First-principles data

Q: What does PBE give for GeCO4 (C2, No. 5)?
A: The V/N is 14.5 A^3/atom.

Task: estimate the r²SCAN+D3(BJ) result for ordered AlP0.5As0.5 (R3m, No. 160).
Answer: V/N 21.5 A^3/atom

Task: estimate the PBEsol result for ordered Cd0.75Zn0.25S (Cm, No. 8) (+1.2% uniaxial deformation along [100]).
Answer: V/N 23.2 A^3/atom

Task: estimate the LDA result for ordered Mg0.5Zn0.5O (P3m1, No. 156).
Answer: V/N 11.3 A^3/atom

Task: estimate the PBEsol result for CdHgZnTe3 (P3m1, No. 156) (-2.4% (0001) biaxial strain).
Answer: V/N 31.2 A^3/atom

Task: estimate the PET-OMAD-S (machine-learned potential) result for ordered Cs0.5Li1.5S (P-3m1, No. 164) (+1% (0001) biaxial strain).
Answer: V/N 31.3 A^3/atom

Q: What does PET-OMAD-S (machine-learned potential) give for TaNbO5 (Cmmm, No. 65)?
A: The V/N is 18.8 A^3/atom.

Task: estimate the r²SCAN result for Ba2LaSbO6 (Fm-3m).
Answer: V/N 16.3 A^3/atom

Q: What does MACE-MPA-0+D3(BJ) (machine-learned potential) give for ordered In0.5Al0.5N (P3m1, No. 156)?
A: The V/N is 12.9 A^3/atom.

Task: estimate the LDA result for LuBiTi2O6 (P4/mmm, No. 123) (under 2 GPa).
Answer: V/N 11.3 A^3/atom

Q: What does PET-OMAD-S (machine-learned potential) give for Lu2ScMg9 (P-3m1, No. 164)?
A: The V/N is 23.3 A^3/atom.

Task: estimate the PET-OMAD-S (machine-learned potential) result for Cs2CuBiCl6 (Fm-3m) (at 4 GPa).
Answer: V/N 25.3 A^3/atom

Task: estimate the vdW-DF2 result for MoCrO3S3 (Pm, No. 6) (under 4.5 GPa).
Answer: V/N 19.1 A^3/atom

Task: estimate the PET-OMat-S (machine-learned potential) result for ordered Hf0.5Zr0.5Ni3 (P-6m2, No. 187) (+3% uniaxial deformation along [11-20]).
Answer: V/N 13.1 A^3/atom

Task: estimate the CHGNet 0.3.0 (machine-learned potential) result for HfCo2 (Fd-3m).
Answer: V/N 13.5 A^3/atom
Measurements on HfCo2 (Fd-3m) find a volume of 13.68 Å³/atom (diffraction).

Task: estimate the PBE result for Mg2CdZn5Se8 (R3m, No. 160) (-1% (0001) biaxial strain).
Answer: V/N 24.8 A^3/atom

Q: What does PET-MAD-S 1.6 (machine-learned potential) give for AgSn (P4/mmm)?
A: The V/N is 21.6 A^3/atom.

Q: What does r²SCAN give for SnSi3C2Ge2 (Cmm2, No. 35) (under 5 GPa)?
A: The V/N is 15.6 A^3/atom.

Q: What does PET-OMat-S (machine-learned potential) give for HfTi5N6 (P2/m) (-3.6% biaxial strain in the (001) plane)?
A: The V/N is 9.6 A^3/atom.

Q: What does SevenNet-0 (machine-learned potential) give for YGa3 (P6_3/mmc, No. 194)?
A: The V/N is 19.7 A^3/atom.

Q: What does PBE give for SmNiGa4 (Cmcm)?
A: The V/N is 17.7 A^3/atom.

Task: estimate the SevenNet-0 (machine-learned potential) result for AgCrO2 (C2/m).
Answer: V/N 12.7 A^3/atom
Experimentally, AgCrO2 (R-3m) has a volume of 11.90 Å³/atom (diffraction).

Q: What does MACE-MPA-0 (machine-learned potential) give for SiO2 (P213)?
A: The V/N is 15.8 A^3/atom.
Measurements on it find a volume of 15.29 Å³/atom (diffraction).

Q: What does SevenNet-0 (machine-learned potential) give for SnSi11 (C222, No. 21) (-0.8% (001) biaxial strain)?
A: The V/N is 16.3 A^3/atom.

Task: estimate the PBEsol result for Ru5Rh (C2/m, No. 12) (+1.6% (001) biaxial strain).
Answer: V/N 13.7 A^3/atom

Q: What does SevenNet-l3i5 (machine-learned potential) give for kappa-Fe3AlC (Pm-3m) (-0.75% biaxial strain in the (110) plane)?
A: The V/N is 10.5 A^3/atom.

Task: estimate the PET-OMAD-S+D3(BJ) (machine-learned potential) result for InAlPSb (Pmm2, No. 25) (-3% uniaxial deformation along [001]).
Answer: V/N 25.9 A^3/atom

Task: estimate the PBE result for PtNiCu2Al4 (Pmm2, No. 25).
Answer: V/N 13.4 A^3/atom

Q: What does SevenNet-0 (machine-learned potential) give for NaCrTeS4 (P2/m, No. 10) (-1.5% uniaxial deformation along [010])?
A: The V/N is 23.5 A^3/atom.

Q: What does PET-MAD-S 1.6 (machine-learned potential) give for ordered W0.5Mo0.5N (P3m1, No. 156) (under 6 GPa)?
A: The V/N is 9.9 A^3/atom.

Q: What does PBEsol give for ordered Sc0.5In0.5N (Pmn2_1, No. 31) (+2.4% uniaxial deformation along [001])?
A: The V/N is 14.8 A^3/atom.

Task: estimate the PBE result for ZrNbRu2Si2 (Pm, No. 6) (+1% uniaxial deformation along [100]).
Answer: V/N 15.5 A^3/atom